Computed values

[WC] Ti2NbHfO8 (C2/m, #12) (remark: doubtful): DOS near E_F (about ±0.4 eV) = 0.333 states/eV per atom, DOS spin polarization near E_F = 33.86 %
[DFT-PBE] Hf8C5 (R-3m), on the lattice of Ti8C5: mean nearest-neighbor separation = 2.159 Å, average distance from the Hf site to the atoms in its nearest-neighbour shell = 2.160 Å
[DFT-PBE] NbNaN2 (R-3m, #166): cell volume per atom = 12.1 Å³/atom
[HSE06@PBE] GaInP2 (Cm, #8): calculated min. direct gap = 1.484 eV [observed: Ga0.5In0.5P (alloy, F-43m): band gap 1.9 eV (298 K, direct, disordered, lattice-matched to GaAs, spectroscopic ellipsometry)]
[DFT (r2SCAN)] InSc4N5 (R-3m, #166), -0.75% uniaxial strain parallel to [11-20] (remark: doubtful): CBM effective mass = 0.41 m₀
[r2SCAN+rVV10] PbSi3C3Sn (P3m1, #156), +1.5% uniaxial strain parallel to [11-20] (remark: doubtful: the cells may differ in a second way, such as a distortion that only some of them made, so their differences needn't come from the stated change): DOS near E_F (about ±0.4 eV) = 0.187 states/eV per atom
[GW (G0W0 from PBE)] ZrO2 (P42/nmc): calculated electronic band gap = 5.55 eV [observed: band gap 5.8 eV (tetragonal)]
[DFT (r2SCAN)] In3Pb (Cmmm): DOS near E_F (about ±0.2 eV) = 0.414 states/eV per atom, Fermi velocity averaged over the Fermi surface = 11.47 10⁵ m/s, G_Hill = 5.00 GPa, isotropic Young's modulus in the Voigt–Reuss–Hill (VRH) scheme = 14.42 GPa, polycrystalline Poisson's ratio ν (Hill average) = 0.443, longitudinal acoustic velocity (polycrystalline average) = 2.422 km/s
[DFT (r2SCAN)] MnSe (manganese monoselenide) (I-4m2, #119), (110)-plane biaxial strain: -3.6%: magnetic moment per atom = 0.00 μB per atom
[PW91] W7Ru (P-4m2) (remark: doubtful): DOS near E_F (about ±0.2 eV) = 0.687 states/eV per atom
[DFT-PBE] GaN (gallium mononitride) (R-3m, #166): G_Hill = 86.85 GPa, isotropic Young's modulus in the Voigt–Reuss–Hill (VRH) scheme = 214.6 GPa, single-crystal elastic constant C11 = 279.1 GPa, single-crystal elastic constant C12 = 80.20 GPa, single-crystal elastic constant C13 = 29.76 GPa [observed: GaN (P63mc): shear modulus 123 GPa (isotropic average of measured elastic constants), Young's modulus 323 GPa (single crystal, 298 K)]
[DFT (r2SCAN)] ZnCd5S5Se (P2, #3), +3% strain along [001], no Poisson relaxation: mean nearest-neighbor separation = 2.498 Å, shortest Zn–neighbor distance in the first coordination shell = 2.381 Å, longest Zn–X distance (X = first-shell neighbor) = 2.382 Å
[DFT (LDA)] TiIrCoAl (Pmmm): magnetic moment per atom = 0.11 μB per atom
[DFT-PBEsol] Li2VSe2 (P-4m2): unit-cell edge length a = 4.161 Å, cell length c = 5.924 Å, ρ_calc = 3.606 g/cc, mean nearest-neighbor separation = 2.525 Å, shortest Se–neighbor distance in the first coordination shell = 2.505 Å, longest Se–X distance (X = first-shell neighbor) = 2.605 Å
[DFT-PBEsol] AlSc2YN4 (I4/mmm, #139): cell volume per atom = 11.4 Å³/atom
[rigid-ion Morse (force field)] Mg3ZnO4 (R-3m): ΔE (vs. P21/m phase) = -0.08 meV atom⁻¹
[PW91] cubic caesium lead bromide, -1.6% uniaxial strain parallel to [111]: direction-averaged hole mass m_h (harmonic mean) = 0.170 m₀, strain energy per atom = 0.421 meV atom⁻¹, axial stress under uniaxial loading (tensile positive) = -0.191 GPa [observed: unstrained CsPbBr3 (Pnma): hole mass 0.24 m_e (single crystal, angle-resolved photoelectron spectroscopy)]
[r2SCAN+rVV10] BaO2 (barium dioxide) (I4/mmm, #139), keeping the SrO2 lattice: single-crystal elastic constant C33 = 294.5 GPa, single-crystal elastic constant C44 = 22.64 GPa, polycrystalline Poisson's ratio ν (Hill average) = 0.360
[PET-OMat-S (machine-learned potential)] Ga2Zn3Pt3 (Pmm2, #25): lowest ω_opt(Γ) (< 0 if imaginary) = 34.12 cm⁻¹
[DFT-PBE] AgW3 (P2/m, #10): cell volume per atom = 16.5 Å³/atom
[GFN1-xTB (tight binding)] GaIn3N4 (P3m1, #156), (0001)-plane biaxial strain: +1%: cell volume per atom = 16.3 Å³/atom
[rev-vdW-DF2] V2TiNaO6 (Cm, #8): magnetic moment per atom = 0.30 μB per atom
[BLYP] Sb2SeTe2, nanosheet: ionization potential (IP) = 5.03 eV
[optB88-vdW] β-divanadium nitride (remark: doubtful: it includes the strain energy of another functional's geometry): heat of formation = -1.09 eV atom⁻¹ [observed: formation enthalpy -264.5 kJ/mol, or -0.9138 eV/atom (298 K)]
[PW91] Ni4GeSi3 (R3, #146): DOS near E_F (about ±0.2 eV) = 0.356 states/eV per atom
[rev-vdW-DF2] NbWSe2Te2 (P3m1), +1.2% uniaxial strain along [1-100]: average transverse strain = -0.256 %
[DFT-PBE] VWO4 (Cmmm, #65), +1% strain along [010], no Poisson relaxation: DOS near E_F (about ±0.2 eV) = 0.433 states/eV per atom, DOS spin polarization near E_F = 62.08 %, highest spin magnetic moment among all atomic sites = 1.697 Bohr magnetons, strain energy per atom = 1.211 meV atom⁻¹, axial stress under uniaxial loading (tensile positive) = 4.127 GPa
[DFT (LDA)] ZnMg2O3 (P-3m1, #164): calculated electronic band gap = 2.86 eV
[DFT-PBEsol] Ru3YSi2 (P6/mmm, #191), (0001)-plane biaxial strain: -3%: perpendicular strain ε_⊥ along the (0001) normal = 3.385 %
[MACE-MPA-0 (machine-learned potential)] BaCaHf2O6 (Amm2): heat of formation = -3.48 eV atom⁻¹
[optB88-vdW] RhMn (Pm-3m, #221): DOS near E_F (about ±0.2 eV) = 0.849 states/eV per atom, DOS spin polarization near E_F = 76.03 %, G_Hill = 80.33 GPa, isotropic Young's modulus in the Voigt–Reuss–Hill (VRH) scheme = 210.8 GPa, single-crystal elastic constant C11 = 262.9 GPa, single-crystal elastic constant C12 = 148.5 GPa
[DFT-PBEsol] wurtzite cadmium(II) sulfide: bulk modulus = 62 GPa [observed: bulk modulus 62 GPa]